Calculated properties

cubic cesium tin(IV) bromide by r2SCAN, averaged at 300 K → avg. m_h* 1.73 m_0
UCr2Si2 (space group #139) by PBE → largest site-resolved magnetic moment 1.84 μ_B, saturation magnetic polarisation J_s 0.34 T, magnitude of the spin polarization at the Fermi level 49 %, FM stabilisation energy against the most favourable competing order -34 meV per magnetic atom
orthorhombic calcium zirconium oxide (space group #62) by r2SCAN+rVV10 → average volume per atom 12.8 Å³ per atom; vs experiment: volume 12.87 Å³/atom (diffraction)
PbHfS3 (space group Pnma) by HSE06 → computed energy band gap 2.01 eV